Simulation summary

compound	symmetry	system	method	result	experiment
Co₄GeTi	P-6m2	P = 10 GPa	DFT (PBE)	a-axis length 3.988 Å; cell parameter along the c axis 4.899 Å; calculated density 8.768 g/cm3; average nearest-neighbor distance 2.351 Å; shortest Ge–neighbor distance in the first coordination shell 2.302 Å; longest Ge bond length in the first coordination shell 2.607 Å	-
ordered LiTa₀.₅Nb₀.₅O₃	R-3	P = 6 GPa	DFT (PBE)	a-axis length 5.135 Å; cell parameter along the c axis 13.72 Å; calculated density 6.102 g/cm3; average nearest-neighbor distance 1.958 Å; shortest Li–neighbor distance in the first coordination shell 1.951 Å; longest Li bond length in the first coordination shell 1.951 Å	-
Co₃Ni₂Si₁₀	C2/m	-	DFT (PBEsol)	a-axis length 6.529 Å; b lattice parameter 3.766 Å; cell parameter along the c axis 15.54 Å; calculated density 5.049 g/cm3; average nearest-neighbor distance 2.285 Å; lattice angle β of the conventional cell 98.19 deg	-
Ni2STe	R3m	-2.4% biaxial strain in the (0001) plane	PBE+D3(BJ)	a-axis length 3.490 Å; cell parameter along the c axis 18.58 Å; calculated density 7.042 g/cm3; average nearest-neighbor distance 2.300 Å; shortest Ni–neighbor distance in the first coordination shell 2.148 Å; longest Ni bond length in the first coordination shell 2.459 Å	-
Na₄IrO₄	I4/m	-	DFT (PBE)	a-axis length 7.262 Å; cell parameter along the c axis 4.762 Å; calculated density 4.605 g/cm3; average nearest-neighbor distance 2.101 Å; shortest Ir–neighbor distance in the first coordination shell 1.938 Å; longest Ir bond length in the first coordination shell 1.938 Å	a = 7.184, c = 4.725 Å (tetragonal, 300 K, powder XRD)
Hf₂CoNiSi₂	R3m	-0.5% uniaxial strain parallel to [0001]	DFT (PBEsol)	a-axis length 4.060 Å; cell parameter along the c axis 19.70 Å; calculated density 9.399 g/cm3; average nearest-neighbor distance 2.458 Å; shortest Ni–neighbor distance in the first coordination shell 2.463 Å; longest Ni bond length in the first coordination shell 2.497 Å	-
ordered Ga₀.₅In₀.₅Sb	P3m1	-1% biaxial strain parallel to (0001)	DFT (LDA)	a-axis length 4.365 Å; cell parameter along the c axis 7.329 Å; calculated density 5.876 g/cm3; average nearest-neighbor distance 2.663 Å; shortest Sb–neighbor distance in the first coordination shell 2.629 Å; longest Sb bond length in the first coordination shell 2.793 Å	-
Na2TlFeF6	P21/c	-	PBE+U	a-axis length 5.895 Å; b lattice parameter 6.247 Å; cell parameter along the c axis 10.31 Å; lattice angle β of the conventional cell 124.1 deg	-
ThCr₂Si₂	I4/mmm	+2% biaxial strain parallel to (001)	DFT (PBEsol)	a-axis length 4.107 Å; cell parameter along the c axis 10.16 Å; calculated density 7.598 g/cm3; average nearest-neighbor distance 2.582 Å; shortest Th–neighbor distance in the first coordination shell 3.152 Å; longest Th bond length in the first coordination shell 3.267 Å	unstrained ThCr2Si2 (ThCr2Si2 type, I4/mmm): a = 4.043, c = 10.577 Å (X-ray diffraction), density = 7.53 g/cm³ (X-ray density, X-ray diffraction)
ZnPtO₃	Cmcm	P = 4 GPa	DFT (PBE)	a-axis length 3.079 Å; b lattice parameter 9.538 Å; cell parameter along the c axis 7.102 Å; calculated density 9.825 g/cm3; average nearest-neighbor distance 2.028 Å	-
ordered BiGa₀.₅In₀.₅S₃	P-6m2	-	DFT (PBEsol)	a-axis length 4.250 Å; cell parameter along the c axis 15.55 Å; calculated density 5.425 g/cm3; average nearest-neighbor distance 2.538 Å; shortest In–neighbor distance in the first coordination shell 2.454 Å; longest In bond length in the first coordination shell 2.619 Å	-
AlB₂N₃	Cmcm	P = 4 GPa	rev-vdW-DF2	a-axis length 2.664 Å; b lattice parameter 14.34 Å; cell parameter along the c axis 6.036 Å; calculated density 2.611 g/cm3; average nearest-neighbor distance 1.485 Å	-
NaCuHfSe₃	Pnma	+3.6% uniaxial strain parallel to [001]	DFT (PBEsol)	a-axis length 13.28 Å; b lattice parameter 3.773 Å; cell parameter along the c axis 10.52 Å; calculated density 6.327 g/cm3; average nearest-neighbor distance 2.596 Å; shortest Se–neighbor distance in the first coordination shell 2.428 Å	NaCuHfSe3 (Pnma): a = 13.46, b = 3.828, c = 10.247 Å (diffraction, on the paper's own axes)
ZrTi₂PtSi₄	Pm	-0.5% biaxial strain parallel to (001)	DFT (PBEsol)	a-axis length 4.917 Å; b lattice parameter 3.689 Å; cell parameter along the c axis 6.778 Å; calculated density 6.678 g/cm3; average nearest-neighbor distance 2.471 Å; shortest Pt–neighbor distance in the first coordination shell 2.435 Å	-
GeSi₅	Cm	+1.2% biaxial strain parallel to (001)	DFT (r2SCAN)	a-axis length 10.91 Å; b lattice parameter 3.901 Å; cell parameter along the c axis 12.64 Å; calculated density 2.628 g/cm3; average nearest-neighbor distance 2.368 Å; shortest Ge–neighbor distance in the first coordination shell 2.399 Å	-
Cd₆SSe₂Te₃	Cm	-2.25% biaxial strain parallel to (001)	DFT (PBE)	a-axis length 16.30 Å; b lattice parameter 4.407 Å; cell parameter along the c axis 10.97 Å; calculated density 5.447 g/cm3; average nearest-neighbor distance 2.685 Å; shortest S–neighbor distance in the first coordination shell 2.581 Å	-